Simulation summary

[r2SCAN+rVV10] SnIn4Se7 (P-3m1, #164): volume per atom = 25.7 Å³ per atom
[BEEF-vdW] Ag3Be2F7 (I4/mmm, #139), pressure: 16 GPa: calculated lowest direct band-gap energy E_dir = 1.404 eV
[hybrid DFT (HSE06)] cubic antiperovskite Ca3GeO (Pm-3m): formation energy = -1.60 eV/atom
[DFT (r2SCAN)] Sr4Al5Sn (Amm2, #38), fixed Sr4Al5Ga cell: average nearest-neighbor distance = 2.925 Å, average distance from the Sn site to its 3 nearest neighbors = 2.656 Å
[DFT (r2SCAN)] Ca2MgCo2 (Immm, #71) (remark: doubtful: it relaxed to a cell whose proportions differ from the given one's by over 8%): incompressibility = 45 GPa
[RPA@r2SCAN] AlMo (R-3m): formation energy = -0.01 eV/atom
[DFT (r2SCAN)] Cu2InAlSe4 (Fmm2, #42): median energy of optical transitions = 4.638 eV
[DFT (LDA)] Cd3MgZn2Se5Te (Cm, #8), +1.5% shear deformation between [100] and [010]: calculated lowest direct band-gap energy E_dir = 0.663 eV
[DFT (r2SCAN)] Cu2HgSnTe4 (I-42m): volume per atom = 30.3 Å³ per atom
[DFT (PBEsol)] MgCd4Zn2Te7 (Imm2): hole effective mass (harmonic mean over directions) = 0.195 m_0
[hybrid DFT (HSE06)] NaAuC2 (P4/mmm, #123), +2% (001) biaxial strain, out-of-plane dimension fixed: average nearest-neighbor distance = 1.816 Å, minimum distance from Au to its nearest neighbors = 1.987 Å, maximum first-shell bond length around gold = 1.987 Å
[r2SCAN+rVV10] PbS2O8 (C2/m, #12): electron band mass = 1.05 m_0
[PET-MAD-S 1.6 (machine-learned potential)] Cd3Zn3S2Se4 (Pm, #6), biaxially strained by +0.8% in the (001) plane: energy relative to the unstrained structure = 0.976 meV per atom, mean in-plane stress (negative in compression) = 0.792 GPa
[DFT (r2SCAN)] fluorite ZrO2: GH = 116.2 GPa, E_VRH = 302.9 GPa, Voigt-Reuss-Hill Poisson ratio ν_VRH = 0.304, longitudinal wave velocity of the polycrystalline aggregate = 8.156 km s⁻¹, isotropic aggregate VS = 4.329 km s⁻¹, Debye temperature derived from elastic moduli = 647.5 K [lab value: Young's modulus 200 GPa (cubic, ceramic, 293 K), Poisson's ratio 0.31 (cubic, 298 K); ZrO2 (monoclinic, P21/c): shear modulus 97 GPa (polycrystal, extrapolated to zero porosity); ZrO2 (phase not stated): longitudinal speed of sound 7020 m/s, or 7.02 km/s (ceramic, sample density 5.70 g/cm3), transverse speed of sound 3660 m/s (ceramic, sample density 5.70 g/cm3)]
[MACE-MPA-0 (machine-learned potential)] ZnTiGeO5 (C2/c, #15): incompressibility = 135 GPa
[r2SCAN+D3(BJ)-ATM] Magnéli phase Ti9O17: volume per atom = 10.4 Å³ per atom [lab value: volume 10.53 Å³/atom (diffraction)]
[DFT (PBEsol)] Ba2TlPCl2 (P-6m2, #187), uniaxially strained by -2.25% along [1-100]: volume per atom = 33.2 Å³ per atom
[rev-vdW-DF2] SrBi2O4 (C2/m, #12), biaxially strained by -3% in the (100) plane: energy relative to the unstrained structure = 8.623 meV per atom, mean in-plane stress (negative in compression) = -2.294 GPa
[DFT (PBEsol)] CaPbSn2Te4 (P2/m, #10): volume per atom = 32.0 Å³ per atom
[rev-vdW-DF2] NaAg3HfTe4 (P-43m, #215): calculated bandgap energy = 1.41 eV
[DFT (r2SCAN)] Cd3MgS3Se (Amm2): calculated lowest direct band-gap energy E_dir = 1.649 eV
[GFN1-xTB (tight binding)] HfTi3Se8 (C2/m), +1.5% biaxial strain in the (001) plane, other dimensions held (remark: doubtful: it relaxed to a cell whose proportions differ from the given one's by over 8%): DOS within ~0.4 eV of EF = 1.667 states/eV per atom, energy relative to the unstrained structure = 3.744 meV per atom, mean in-plane stress (negative in compression) = 2.058 GPa
[MEAM (force field)] CoCu (Amm2, #38): minimum optical phonon frequency ω_min at the Γ point (imaginary modes negative) = 110.2 cm-1
[DFT (LDA)] SnZnO2 (P21/m, #11): volume per atom = 14.4 Å³ per atom